First-principles data

Crystal  Symmetry  System  Functional  Remark  Highest-frequency Γ mode without LO–TO splitting [cm⁻¹]  experiment
RbAgZnS2  C2/c  -  PET-OMat-S (machine-learned potential)  without LO-TO splitting  309  -
In₂AgCuSe₂Te₂  P1  +1.5% [010]/[100] shear strain  MACE-MPA-0 (machine-learned potential)  without LO-TO splitting  184  -
WC-type tungsten mononitride  -  +2% biaxial (101̄0) strain at constant perpendicular cell length  r²SCAN  without LO-TO splitting  433  -
Ag₂Cu₃Ir  P3̄m1  -  GGA-PBEsol  without LO-TO splitting  237  -
InGa3P2As2  R3m  +2.25% shear strain between [0001] and [1-100]  MACE-MPA-0 (machine-learned potential)  without LO-TO splitting  342  -
GeInSbSe  P3m1  with the lattice vectors of GeGaSbSe  rev-vdW-DF2  without LO-TO splitting  258  -
TaK₃SeTe₃  R3m  [11̄00] axis strained uniaxially by +0.8%  r²SCAN  without LO-TO splitting  281  -
MoBa₃S₆  C2/m  -  GGA-PBEsol  without LO-TO splitting  390  -
ordered GaSe₀.₇₅S₀.₂₅  Cm  -  HSE06+D3(BJ)  without LO-TO splitting  339  GaSe0.75S0.25 (alloy, P-6m2): highest zone-centre phonon = 324.9 cm⁻¹ (300 K, Raman scattering)
lithium hydroselenide  Cc  [001] axis strained uniaxially by +1.6%  GGA-PBEsol  without LO-TO splitting  2222  -
CdInLa₂  P4/mmm  -  r²SCAN  without LO-TO splitting  102  -
CuCa  Cmcm  -  HSE06  without LO-TO splitting  190  -
CrHf₄  I4/m  -  MACE-MPA-0 (machine-learned potential)  without LO-TO splitting  161  -
niobium metal  Fddd  under 6 GPa pressure  MEAM (force field)  doubtful: it relaxed to a cell whose proportions differ from the given one's by over 8%; without LO-TO splitting  113  -
Ta4WNb  P4/mmm  -  GGA-PBEsol  without LO-TO splitting  202  -
TiIrGa5  P4/mmm  -  HSE06  without LO-TO splitting  254  -
LiIrTe2  P-3m1  -  GGA-PBEsol  without LO-TO splitting  312  -
wolfram  Pm3̄n  [110] axis strained uniaxially by -0.5%  EAM (force field)  without LO-TO splitting  193  -
Cs2TiSe3  Cmcm  on the lattice of Cs2ZrSe3  MACE-MPA-0+D3(BJ) (machine-learned potential)  without LO-TO splitting  339  -
Sn₂YMg  P4/mmm  +2.25% [001]/[110] shear strain  PET-OMat-S (machine-learned potential)  without LO-TO splitting  204  -
selenium oxydifluoride  P1  under 3 GPa pressure  rVV10  without LO-TO splitting  919  -
AgBaF₆  R3̄m  -  r²SCAN  without LO-TO splitting  515  -
ZnCa₂Sr  P4mm  -  GGA-PBEsol  without LO-TO splitting  163  -
germanium oxide  P2₁/c  -  GGA-PBEsol  without LO-TO splitting  917  GeO2 (rutile, P42/mnm): highest zone-centre phonon = 870 cm⁻¹ (B2g Raman)
Sn₂SSeTe₂  P3m1  -1% (0001) biaxial strain  r²SCAN+D3(BJ)  without LO-TO splitting  284  -
AlIn₅Sb₅As  P3m1  -  GGA-PBEsol  without LO-TO splitting  307  -
ordered Cd₀.₂Zn₀.₈Te  P3m1  -1% (0001) biaxial strain  GGA-PBEsol  without LO-TO splitting  203  -
Ga₅N₄As  Imm2  with the lattice vectors of Al₅N₄As  r²SCAN  without LO-TO splitting  713  -
ZrTi₂S₄Se₂  P3m1  +0.5% (0001) biaxial strain  rVV10  without LO-TO splitting  336  -
HSbS2  C2/m  -  PBEsol+D3(BJ)  without LO-TO splitting  2394  -
iodine(III) fluoride  Cmc2₁  -  r²SCAN+D3(BJ)  doubtful; without LO-TO splitting  610  -
ZnMgNaBO₃Br₂  R3  -  r²SCAN  without LO-TO splitting  1283  -